DFT results

Ti3CO8 (space group P1) by DFT-HSE06 → calculated band gap 4.98 eV
Sr2InNbO6 (space group Fm-3m) by DD-r²SCANH+SOC → calculated band gap 6.20 eV
Y3AsTe2 (space group P-3m1), +1.5% biaxial strain in the (0001) plane, other dimensions held by DFT-PBEsol → calculated band gap 0.00 eV
CsCl-type CoSi (space group Pm-3m), +1% uniaxial strain along [001], other dimensions held by PBEsol+DMFT → calculated band gap 0.00 eV
I-Cu2WS4 (space group I-42m) by DD-r²SCANH → calculated band gap 2.61 eV; vs observed: optical gap 2.1 eV (roughly, at an unstated temperature, by diffuse reflectance, on a powder)
Sr2IrGe (space group R3m), on the lattice of Sr2NiGe by DFT-r2SCAN → calculated band gap 0.00 eV
Y2Ni2CSi2 (space group C2/m), at 1.5 GPa by DFT-HSE06 → calculated band gap 0.00 eV
YAgSSe (space group Cmm2), +0.75% uniaxial strain along [010] by MGGAC → calculated band gap 1.63 eV
TiNiGe (space group Pnma) by r²SCAN+rVV10 → calculated band gap 0.00 eV
SrCa3S4 (space group P4/mmm) by mBEEF → calculated band gap 3.28 eV
TaVW2 (space group Imm2), on the lattice of TaNbW2 by MS2 → calculated band gap 0.00 eV
AuLaO2 (space group P6_3/mmc) by r²SCANh → calculated band gap 1.10 eV
CaFe2O4-type SrIn2O4, -1% biaxial strain in the (010) plane by DFT-HSE06 → calculated band gap 3.54 eV; vs observed: unstrained SrIn2O4 (tunnel structure, Pnma): band gap 3.6 eV
Na2TaBiO6 (space group R3), -1.6% biaxial strain in the (10-10) plane by DFT-HSE06 → calculated band gap 2.84 eV
W7Ge (space group Pm-3) by DFT-HSE06 → calculated band gap 0.00 eV
WN2 (space group P-6m2) by N12-SX → calculated band gap 1.78 eV